* Ca$_{13}$Ni$_{6}$ in Im-3: r²SCAN net magnetic moment μ 0.14 μ_B/atom
* UPH in P-6m2: r2SCAN+rVV10 cell volume per atom 15.8 Å³/atom
* TaPt$_{2}$ in I4/mmm: r²SCAN cell volume per atom 16.1 Å³/atom; vs experiment: TaPt2 (Cmcm): volume 15.90 Å³/atom (diffraction)
* chalcopyrite AgInSe$_{2}$: HSE E$_{f}$ -0.55 eV per atom; vs experiment: formation enthalpy -241.8 kJ/mol
* Ca2VBr3Cl3 in P2/m: GGA-PBE mass per unit volume 2.69 g/cm3, decomposition energy (negative if stable) 27 meV atom⁻¹, E$_{coh}$ 3.79 eV per atom
* CsCaCl$_{3}$ in P6$_{3}$/mmc: r2SCAN+rVV10 mass per unit volume 2.96 g/cm3, decomposition energy (negative if stable) 13 meV atom⁻¹, E$_{coh}$ 4.06 eV per atom; vs experiment: CsCaCl3 (Pm-3m): density 2.9 g/cm³
* Pt$_{2}$SeBr$_{2}$ in I-4m2: r²SCAN cell volume per atom 25.4 Å³/atom
* Cs$_{2}$Li$_{2}$HfTe$_{4}$ in C222: r2SCAN+rVV10 mass per unit volume 4.82 g/cm3, decomposition energy (negative if stable) -14 meV atom⁻¹, E$_{coh}$ 3.61 eV per atom
* Ba$_{2}$MgMoO$_{6}$ in R-3m: r²SCAN calculated minimum direct band gap 2.65 eV; vs experiment: Ba2MgMoO6 (Fm-3m): band gap 2.7 eV (powder, diffuse reflectance)
* rutile-type CrO$_{2}$: r2SCAN+U max. atomic moment 1.91 Bohr magnetons, μ$_{0M}$ 0.82 T, magnitude of the spin polarisation of the Fermi-level density of states 100 %, energy change from FM to the most stable non-FM ordering 75 meV per magnetic atom; vs experiment: saturation magnetisation 0.647 T (298 K)
* TbAuIn in P-62m: GGA-PBE mass per unit volume 11.15 g/cm3, decomposition energy (negative if stable) -48 meV atom⁻¹, DOS at the Fermi level 0.39 per eV per atom
* Ag$_{2}$HgSnSe$_{4}$ in I222: r2SCAN+rVV10 mass per unit volume 6.83 g/cm3, decomposition energy (negative if stable) 42 meV atom⁻¹, E$_{coh}$ 2.91 eV per atom; vs experiment: Ag2HgSnSe4 (orthorhombic, Pmn21): density 6.523 g/cm³ (calculated from X-ray cell)
* EuSi(PO$_{4}$)$_{2}$ in P-3: r²SCAN (remark: the magnetic order is undecided) net magnetic moment μ 0.58 μ_B/atom
* FeSi4P4 in P1: r2SCAN+rVV10 cell volume per atom 15.8 Å³/atom
* AgAuHgP$_{2}$ in Cmcm: r2SCAN+rVV10 cell volume per atom 21.0 Å³/atom
* CuCrSe$_{2}$ in R3m: GGA-PBE E$_{f}$ -0.36 eV per atom